First-principles data

TM gives α-PbBiVO5 a computed smallest direct gap of 2.957 eV.

DD-r2SCANH predicts that ScInGa2N4 (space group I-4, tetragonal) has a computed smallest direct gap of 3.477 eV.

r²SCAN predicts that Ga2SiTe (space group I-42d, tetragonal) (+2% uniaxial strain along [001], other dimensions held) has a computed smallest direct gap of 1.222 eV.

HSE06 predicts that Cs4KCuO2S (space group P4/mmm, tetragonal) has a computed smallest direct gap of 2.198 eV.

DD-RSH-CAM gives GaAl3P3As (space group P3m1) a computed smallest direct gap of 2.522 eV.

DD-r2SCANH gives orthorhombic GeSe (-1.5% biaxial strain in the (001) plane) a computed smallest direct gap of 1.411 eV. Experimentally, unstrained GeSe (Pnma) has a smallest direct gap of 1.15 eV (single crystal, room-temperature absorption).

B3LYP predicts that ScNaSe2 (space group R3m) has a computed smallest direct gap of 3.280 eV.

PBEsol predicts that CsKLa2O4 (space group P-6m2, hexagonal) has a computed smallest direct gap of 3.104 eV.

r2SCAN+rVV10 predicts that Sr2AsCl (space group R-3m, rhombohedral) has a computed smallest direct gap of 1.693 eV.

HSE06 predicts that CaRuO4 (space group I41/a) (-1% biaxial strain in the (001) plane) has a computed smallest direct gap of 2.185 eV, a maximum atom-resolved spin moment of 0.949 Bohr magnetons, a strain energy Es of 1.379 meV atom⁻¹ and a direction-averaged in-plane stress σip (positive for tension) of -1.724 GPa.

HSE06 gives InGe2NbO8 (space group I-4m2, tetragonal) a computed smallest direct gap of 4.685 eV.

HSE06 predicts that Hg2Zn4S3Se3 (space group P3m1, trigonal) (-1% uniaxial strain along [0001]) has a computed smallest direct gap of 1.536 eV, a strain energy Es of 0.689 meV atom⁻¹ and an axial stress under uniaxial loading (tensile positive) of -0.932 GPa.

HSEsol+SOC predicts that Fr2CsK3Cl6 (space group C2/m, monoclinic) has a computed smallest direct gap of 5.702 eV.

DD-PBE0 gives Sc2Ga3AlN6 (space group Cmmm, orthorhombic) a computed smallest direct gap of 1.917 eV.

PBEsol gives CaTiN2 (space group Pmmn) a computed smallest direct gap of 0.596 eV.

PBEsol gives YTaO4 (space group Cmc21) (on the lattice of LaTaO4) a computed smallest direct gap of 3.732 eV. Experiment gives unstrained YTaO4 (C2/c) an optical gap of 5.0 eV (single crystal, absorption edge from Tauc plots of polarized transmittance).

LDA predicts that RbNaS (space group P4/nmm, tetragonal) has a computed smallest direct gap of 2.457 eV.

DD-r2SCANH predicts that HfSnGe2O8 (space group P2/m, monoclinic) has a computed smallest direct gap of 4.309 eV.

GW (G₀W₀@HSE06) predicts that Ba2SrPbSe4 (space group P2/m, monoclinic) has a computed smallest direct gap of 3.320 eV.

TASK predicts that Cs2TeCl4I2 (space group I4/mmm, tetragonal) (at 4.5 GPa) has a computed smallest direct gap of 2.264 eV.

LAK gives ZrGeO4 (space group I41/a, tetragonal) (+4.5% biaxial strain in the (001) plane, other dimensions held) a computed smallest direct gap of 4.115 eV.

HSE06 predicts that CuAu-ordered CuInS2 (space group P-4m2) (+1% biaxial strain in the (001) plane) has a computed smallest direct gap of 1.130 eV, a strain energy Es of 1.074 meV atom⁻¹ and a direction-averaged in-plane stress σip (positive for tension) of 0.794 GPa. As measured, unstrained CuInS2 (chalcopyrite, I-42d) has a band gap of 1.5 eV.

DSH predicts that β-Al2TiO5 (space group Cmcm, orthorhombic) has a computed smallest direct gap of 6.738 eV.

SOGGA11-X predicts that ordered AlP0.5Sb0.5 (space group R3m, rhombohedral) (at 2 GPa) has a computed smallest direct gap of 2.815 eV.